Crystal  Symmetry  System  Theory  Remark  Result  experiment
CuPt-ordered In0.5Al0.5P  R3m, No. 160  pressure: 2 GPa  PBEsol  -  lowest Γ-point phonon frequency excluding acoustic modes (imaginary reported as negative) 71.57 1/cm  -
aluminum oxide  P3_121, No. 152  -  MACE-MPA-0 (machine-learned potential)  -  mean atomic volume 12.6 Å^3/atom  Al2O3 (R-3c): volume = 8.47 Å³/atom (300 K, diffraction)
Ba2Mn2OSe2F2  I4/mmm, No. 139  moments aligned ferromagnetically  PBEsol  -  magnetic moment per atom 1.07 μB/atom  -
ordered In0.25Ga0.75S  P3m1, No. 156  (0001) biaxial strain, ε = -1%  r2SCAN+rVV10  -  electron band mass 0.59 m0  -
In2AlAsSb2  Imm2  +1.2% biaxial strain in the (100) plane  r2SCAN  -  mean atomic volume 31.2 Å^3/atom  -
GaB5N3As3  P-6m2, No. 187  -  RPBE  -  hole effective mass mh* harmonically averaged over directions 0.186 m0  -
In2AlN3  P3m1, No. 156  -  B3LYP  -  calculated band gap 1.87 eV  -
ordered SnS0.5Se1.5  -  two-dimensional crystal  PBEsol  doubtful  ionization energy 5.99 eV  -
ScYSi2O7  C2, No. 5  -  LDA  -  calculated band gap 4.50 eV  -
TlI-type silver chloride  -  -  PBE  -  relative energy (rocksalt phase = 0) 32.28 meV per atom  -
In3P2Sb  C222_1, No. 20  -  PBEsol  -  mean atomic volume 28.2 Å^3/atom  -
germanium-II  -  -  GFN1-xTB (tight binding)  -  B0 102 GPa  Ge (diamond, Fd-3m): bulk modulus = 75 GPa (single crystal, adiabatic)